{"compound": "orthorhombic RbSc2Br7", "space_group": "Cmmm", "method": "r²SCAN+D3(BJ)-ATM", "remark": "without LO-TO splitting", "top optical phonon [cm-1]": 211}
{"compound": "Zr3N2", "space_group": "R-3m", "system": "on the lattice of Ti3N2", "method": "PET-OMat-S (machine-learned potential)", "remark": "without LO-TO splitting", "top optical phonon [cm-1]": 676}
{"compound": "SrZnP", "space_group": "C2/m", "system": "on the lattice of CaZnP", "method": "r²SCAN", "remark": "without LO-TO splitting", "top optical phonon [cm-1]": 319}
{"compound": "rhombohedral GaCuOS", "space_group": "R-3m", "method": "MACE-MPA-0 (machine-learned potential)", "remark": "without LO-TO splitting", "top optical phonon [cm-1]": 491}
{"compound": "orthorhombic TiTaNbAl9", "space_group": "Fmm2", "method": "GGA-PBEsol", "remark": "without LO-TO splitting", "top optical phonon [cm-1]": 382}
{"compound": "InAl2GaAsBi3", "space_group": "Pm", "system": "at 2 GPa", "method": "PET-MAD-S 1.6 (machine-learned potential)", "remark": "without LO-TO splitting", "top optical phonon [cm-1]": 327}
{"compound": "CaRuPtSi2", "space_group": "I-4m2", "method": "LDA", "remark": "without LO-TO splitting", "top optical phonon [cm-1]": 464}
{"compound": "rhombohedral Zr2VAl3", "space_group": "R-3m", "system": "[0001] axis strained uniaxially by +1.2%", "method": "HSE06", "remark": "without LO-TO splitting", "top optical phonon [cm-1]": 455}
{"compound": "MgMoN2", "space_group": "P63/mmc", "system": "+2% uniaxial strain along [0001], other dimensions held", "method": "GGA-PBEsol", "remark": "without LO-TO splitting", "top optical phonon [cm-1]": 762}
{"compound": "orthorhombic Y2RuPtZn", "space_group": "Imm2", "method": "PET-OMat-S (machine-learned potential)", "remark": "without LO-TO splitting", "top optical phonon [cm-1]": 218}
{"compound": "tetragonal LaCuAl2Ga", "space_group": "I4mm", "system": "(001)-plane biaxial strain: -1.5%", "method": "GGA-PBEsol", "remark": "without LO-TO splitting", "top optical phonon [cm-1]": 304}
{"compound": "orthorhombic Zn2GeO4", "space_group": "Cmmm", "system": "keeping the Zn2SnO4 lattice", "lab value": "unstrained Zn2GeO4 (R-3): highest zone-centre phonon = 802 cm⁻¹ (micro-Raman)", "method": "HSE06", "remark": "doubtful: two programs disagree under PBEsol; without LO-TO splitting", "top optical phonon [cm-1]": 660}
{"compound": "YPtAs", "space_group": "P63mc", "method": "r²SCAN", "remark": "without LO-TO splitting", "top optical phonon [cm-1]": 216}
{"compound": "tetragonal CdZrZn2", "space_group": "P4/mmm", "method": "GGA-PBEsol", "remark": "without LO-TO splitting", "top optical phonon [cm-1]": 194}
{"compound": "Cd2Zn2SeTe3", "space_group": "Pmm2", "method": "r²SCAN", "remark": "without LO-TO splitting", "top optical phonon [cm-1]": 188}
{"compound": "tetragonal Sn4CGe3", "space_group": "P-4m2", "method": "HSE12", "remark": "without LO-TO splitting", "top optical phonon [cm-1]": 463}
{"compound": "ZrSnO4", "space_group": "Cmmm", "system": "at 8 GPa", "method": "LDA", "remark": "without LO-TO splitting", "top optical phonon [cm-1]": 803}
{"compound": "rhombohedral TaNbCo3Ag", "space_group": "R3m", "system": "keeping the TaNbCo3Cu lattice", "method": "GGA-PBEsol", "remark": "without LO-TO splitting", "top optical phonon [cm-1]": 454}
{"compound": "orthorhombic Al4N3P", "space_group": "Pmm2", "method": "HSEsol", "remark": "without LO-TO splitting", "top optical phonon [cm-1]": 715}
{"compound": "tetragonal Mg2YSi2", "space_group": "P4/mmm", "system": "(001)-plane biaxial strain: -1.6%", "method": "HSEsol", "remark": "without LO-TO splitting", "top optical phonon [cm-1]": 498}
{"compound": "monoclinic NbTiSi4", "space_group": "C2/m", "method": "PET-OMAD-S (machine-learned potential)", "remark": "without LO-TO splitting", "top optical phonon [cm-1]": 328}
{"compound": "tetragonal GeSi11", "space_group": "P-4m2", "method": "PET-OMat-S (machine-learned potential)", "remark": "without LO-TO splitting", "top optical phonon [cm-1]": 502}
{"compound": "rhombohedral Ba3V2O8", "space_group": "R-3m", "method": "GGA-PBEsol", "remark": "without LO-TO splitting", "top optical phonon [cm-1]": 861}
{"compound": "C40 WSi2", "lab value": "WSi2 (I4/mmm): highest zone-centre phonon = 450 cm⁻¹ (film, Raman scattering)", "method": "AM05", "remark": "without LO-TO splitting", "top optical phonon [cm-1]": 430}
{"compound": "tetragonal ZrIn3", "space_group": "I4/mmm", "system": "(001)-plane biaxial strain: +2.4%", "method": "HSEsol", "remark": "without LO-TO splitting", "top optical phonon [cm-1]": 171}
{"compound": "orthorhombic CdHgSeTe", "space_group": "I212121", "method": "GGA-PBEsol", "remark": "without LO-TO splitting", "top optical phonon [cm-1]": 176}
{"compound": "rhombohedral ScNaTe2", "space_group": "R3m", "method": "PET-OMAD-S+D3(BJ) (machine-learned potential)", "remark": "without LO-TO splitting", "top optical phonon [cm-1]": 262}
{"compound": "trigonal In2AlAs2Sb", "space_group": "P3m1", "method": "r²SCAN", "remark": "without LO-TO splitting", "top optical phonon [cm-1]": 318}
{"compound": "tetragonal K2TeO4", "space_group": "I4/mmm", "method": "PET-OMat-S (machine-learned potential)", "remark": "without LO-TO splitting", "top optical phonon [cm-1]": 682}
{"compound": "tetragonal Zr5Zn", "space_group": "P4/mmm", "method": "HSE06", "remark": "without LO-TO splitting", "top optical phonon [cm-1]": 188}
{"compound": "trigonal Ta2Ti2CN", "space_group": "P-3m1", "method": "PET-MAD-S 1.6 (machine-learned potential)", "remark": "without LO-TO splitting", "top optical phonon [cm-1]": 629}
{"compound": "MgSiO3 ilmenite", "system": "shear strain of +6.75% between the [11-20] and [0001] directions", "lab value": "unstrained MgSiO3 (R-3): highest zone-centre phonon = 802 cm⁻¹ (powder, 293 K, Raman spectroscopy)", "method": "HSE06", "remark": "without LO-TO splitting", "top optical phonon [cm-1]": 842}